compound	space group	case	functional	remark	result	lab value
Zn2Cd3S3Se2	Imm2, orthorhombic	-	HSE06	-	calculated E_g^dir 1.966 eV	-
SnAs4Se7	P-3m1, trigonal	using the SnSb4Se7 cell parameters	HSE06	doubtful	calculated E_g^dir 0.709 eV	-
FeIn3	P42/mnm, tetragonal	-	HSE06	doubtful: a missing or small moment may come from starting with too little spin, or none	calculated E_g^dir 0.862 eV; G_Hill 54.63 GPa; E_VRH 135.8 GPa; elastic stiffness coefficient c11 159.9 GPa; elastic stiffness coefficient c12 52.82 GPa; elastic stiffness coefficient c13 62.47 GPa	-
B7NP6	I-4m2	-	HSE06	-	calculated E_g^dir 1.320 eV	-
nitrogen	C2221, orthorhombic	at p = 1 GPa	r2SCAN+D4	-	calculated E_g^dir 7.850 eV	N2 (Pa-3): optical gap 8.5 eV (film, 6 K, VUV absorption)
La2GeCl2	R-3m, rhombohedral	-	HSE06+D3	-	calculated E_g^dir 0.944 eV; reciprocal of the direction-averaged inverse hole effective mass 0.734 m₀	-
SrSe2	Pnma	-	HSE06	doubtful: the k-mesh, or the interpolation on it, may be too coarse	calculated E_g^dir 0.597 eV	-
MgSnO2	Imma, orthorhombic	-	HSEsol	-	calculated E_g^dir 2.648 eV	-
indium(III) sulfide	P21/m, monoclinic	-	HSE06	-	calculated E_g^dir 2.311 eV	In2S3 (β, I41/amd): smallest direct gap 2.0 eV (300 K, optical)
C28H32HgO9	C2, monoclinic	-	HSE06+D3	-	calculated E_g^dir 3.173 eV	-
BaYSe2F	P4/mmm, tetragonal	-	CAM-B3LYP	-	calculated E_g^dir 5.474 eV	-
Ag3P11	Cm, monoclinic	(100) in-plane biaxial strain of -2%	HSE06	-	calculated E_g^dir 1.806 eV; median optical transition energy 4.765 eV	-
C8H10N2	P21/c	at 6 GPa	r2SCAN+D3(BJ)	-	calculated E_g^dir 5.814 eV	-
zircon-type ytterbium arsenate	-	+3% uniaxial strain parallel to [001]	HSE06	4f levels left out	calculated E_g^dir 5.807 eV; strain energy 9.120 meV per atom; uniaxial stress (+ tensile, − compressive) 7.611 GPa	-
C3H6N10Se3	P1, triclinic	at p = 2 GPa	M06-SX	-	calculated E_g^dir 1.235 eV	-
BaAl2TiO6	R-3	-	PBEsol	-	calculated E_g^dir 3.294 eV	-
hexagonal InGaO3	P63/mmc, hexagonal	+3.38% shear deformation between [11-20] and [0001]	HSE06	-	calculated E_g^dir 3.489 eV; strain energy 4.158 meV per atom; shearing stress 3.422 GPa	unstrained InGaO3 (β-Ga2O3 type, C2/m): band gap 3.3 eV (approximate)
LiNaTa2O6	Amm2, orthorhombic	-	HSE06@PBE	-	calculated E_g^dir 4.756 eV	-
BaSrMgH6	P3m1, trigonal	-	HSE06	-	calculated E_g^dir 4.005 eV; G_Hill 34.50 GPa; E_VRH 81.43 GPa; elastic stiffness coefficient c11 93.02 GPa; elastic stiffness coefficient c12 15.33 GPa; elastic stiffness coefficient c13 21.47 GPa	-
C6H6In2F2Se4	P-1	at 1 GPa	HSE06+D3	-	calculated E_g^dir 3.878 eV	-
bismuth oxyselenide	I4/mmm, tetragonal	-1.6% uniaxial strain parallel to [100]	revPBE0	-	calculated E_g^dir 2.869 eV	-
Ag4La3SbO4S4	I4mm	-	TM	-	calculated E_g^dir 1.825 eV	-
CsRbBr2F4	R-3m, rhombohedral	-	DD-r2SCANH	-	calculated E_g^dir 7.497 eV	-
C6H6N4O2	P-1	at 2 GPa	HSE06+D3	-	calculated E_g^dir 3.930 eV	-
potassium hexaiodotellurate	I4/m, tetragonal	using the K2TeAt6 cell parameters	DD-RSH-CAM	-	calculated E_g^dir 3.173 eV	-
H2TeNF5	P21, monoclinic	-	M05	-	calculated E_g^dir 5.647 eV	-
Sn3Br2I4	P-3m1, trigonal	at p = 2 GPa	r2SCAN0	-	calculated E_g^dir 2.824 eV	-
SbNS2F6	C2/m, monoclinic	at p = 4 GPa	LDA	-	calculated E_g^dir 2.432 eV	-
Cs2BiSbO4	C2, monoclinic	-	r2SCAN	-	calculated E_g^dir 2.667 eV	-
AlB2N3	P63/m, hexagonal	-	rVV10	-	calculated E_g^dir 2.980 eV	-
LiAgAl2Sn2Se8	Imm2	-	GW (G0W0 from PBEsol)	-	calculated E_g^dir 0.649 eV; median optical transition energy 5.000 eV	-
C2H5N3O3	Cc	at 2 GPa	HISS	-	calculated E_g^dir 5.424 eV	-